{"formula": "ZnCaSeTe", "sg": "R3m, rhombohedral", "xc": "AM05", "calculated E_g (direct) [eV]": 0.434}
{"formula": "TiZn2Se4", "sg": "I-42m, tetragonal", "xc": "GW (G0W0 from HSE06)", "calculated E_g (direct) [eV]": 2.836}
{"formula": "C17H10N5O8S4", "sg": "P-1, triclinic", "xc": "HSE06+D3(BJ)", "calculated E_g (direct) [eV]": 1.052}
{"formula": "Ti2KCsO12I2", "sg": "C2, monoclinic", "case": "+0.8% biaxial strain in the (001) plane", "xc": "GW (G0W0 from PBE)", "calculated E_g (direct) [eV]": 4.346}
{"formula": "InScLi2S4", "sg": "P222_1, orthorhombic", "xc": "DFT (PBEsol)", "calculated E_g (direct) [eV]": 2.642}
{"formula": "Pb5GeO8", "sg": "P-1", "case": "-1% biaxial strain in the (001) plane", "xc": "rev-vdW-DF2", "calculated E_g (direct) [eV]": 2.253}
{"formula": "Zn2BePbTe4", "sg": "P3m1, trigonal", "xc": "HSE12", "calculated E_g (direct) [eV]": 1.986, "directional harmonic mean hole mass ⟨1/m_h*⟩⁻¹ [m_e]": 0.362, "median optical transition energy [eV]": 4.929}
{"formula": "Mg2AsN3", "sg": "Cmc2_1, orthorhombic", "xc": "DFT (PBEsol)", "calculated E_g (direct) [eV]": 2.755}
{"formula": "AgPbAsS4", "sg": "I-4, tetragonal", "xc": "r²SCANh", "calculated E_g (direct) [eV]": 2.494}
{"formula": "boron nitride", "sg": "F-43m, cubic", "case": "-2% biaxial strain in the (111) plane", "experimental value": "BN (hexagonal (layered), P63/mmc): smallest direct gap 6.42 eV (film, 300 K, photocurrent excitation spectroscopy)", "xc": "GFN1-xTB (tight binding)", "calculated E_g (direct) [eV]": 9.512}
{"formula": "ferroelectric orthorhombic hafnium oxide", "experimental value": "HfO2 (monoclinic, P21/c): smallest direct gap 5.61 eV (powder, 300 K, diffuse reflectance)", "xc": "DFT (r2SCAN)", "calculated E_g (direct) [eV]": 5.165}
{"formula": "C4H10N4S2", "sg": "P2_1/c, monoclinic", "xc": "DFT (LDA)", "calculated E_g (direct) [eV]": 3.371}
{"formula": "C4H4N8O2", "sg": "P2_1/c, monoclinic", "case": "-1.2% uniaxial strain along [001]", "xc": "HISS", "calculated E_g (direct) [eV]": 4.118, "directional harmonic mean hole mass ⟨1/m_h*⟩⁻¹ [m_e]": 3.058}
{"formula": "C38H22", "sg": "P21/c", "case": "at 0.5 GPa", "xc": "DD-r²SCANH", "calculated E_g (direct) [eV]": 2.409}
{"formula": "C18H15IF3NO", "sg": "P1, triclinic", "xc": "DFT (LDA)", "calculated E_g (direct) [eV]": 3.268}
{"formula": "Ti2Cl3Br3", "sg": "Amm2, orthorhombic", "xc": "HSE06+D3(BJ)", "calculated E_g (direct) [eV]": 1.576}
{"formula": "lanthanum arsenate", "sg": "I4_1/amd, tetragonal", "case": "-3% biaxial strain in the (001) plane, other dimensions held", "xc": "HSEsol", "calculated E_g (direct) [eV]": 6.289}
{"formula": "CuNCO", "sg": "P2_1/m, monoclinic", "case": "+1.5% biaxial strain in the (001) plane, other dimensions held", "xc": "r²SCAN+D3(BJ)", "calculated E_g (direct) [eV]": 3.247}
{"formula": "ZnSnSb2", "sg": "I-42d", "case": "-1.5% uniaxial strain along [100]", "experimental value": "unstrained ZnSnSb2 (chalcopyrite, I-42d): band gap 0.4 eV (298 K)", "xc": "DFT (r2SCAN)", "remark": "doubtful: the gap is so narrow that the bands may be crossed or inverted", "calculated E_g (direct) [eV]": 0.126}
{"formula": "Ta2Sn2O7", "sg": "C2/m, monoclinic", "xc": "hybrid DFT (HSE06)", "calculated E_g (direct) [eV]": 2.848}
{"formula": "Ge6SnSSe6", "sg": "R3m, rhombohedral", "xc": "r²SCAN-L", "calculated E_g (direct) [eV]": 0.301}
{"formula": "4H-GeC", "sg": "P63mc", "xc": "LMBJ", "calculated E_g (direct) [eV]": 3.856}
{"formula": "TiRhCuSn", "sg": "F-43m", "xc": "hybrid DFT (HSE06)", "calculated E_g (direct) [eV]": 1.534}
{"formula": "ramsdellite-type titanium dioxide", "case": "+2.4% uniaxial strain along [001]", "experimental value": "unstrained TiO2 (anatase, I41/amd): smallest direct gap 3.5 eV", "xc": "HLE17", "calculated E_g (direct) [eV]": 2.645}
{"formula": "AlYSc2N4", "sg": "P4mm, tetragonal", "xc": "hybrid DFT (HSE06)", "calculated E_g (direct) [eV]": 1.044}
{"formula": "Cd3Y2O6", "sg": "R3m", "xc": "hybrid DFT (HSE06)", "calculated E_g (direct) [eV]": 2.387}
{"formula": "Hg3Mg2S4Se", "sg": "I-4m2, tetragonal", "xc": "DFT (r2SCAN)", "calculated E_g (direct) [eV]": 0.826}
{"formula": "C28H30O2S2", "sg": "P-1, triclinic", "case": "at 4 GPa", "xc": "DD-RSH-CAM", "calculated E_g (direct) [eV]": 2.205}
{"formula": "Na3AuS2", "sg": "R32", "xc": "HSE12s", "calculated E_g (direct) [eV]": 3.314, "directional harmonic mean hole mass ⟨1/m_h*⟩⁻¹ [m_e]": 1.589}
{"formula": "bismuth oxide", "sg": "P31c, trigonal", "case": "-1.2% biaxial strain in the (0001) plane", "experimental value": "unstrained Bi2O3 (β, tetragonal, P-421c): band gap 2.58 eV", "xc": "MS1", "calculated E_g (direct) [eV]": 1.590}
{"formula": "InScY2N4", "sg": "I-4m2, tetragonal", "xc": "hybrid DFT (HSE06)", "calculated E_g (direct) [eV]": 1.880}
{"formula": "C2Cl4N3P", "sg": "Cmcm, orthorhombic", "case": "at 1.5 GPa", "xc": "TASK", "calculated E_g (direct) [eV]": 4.433}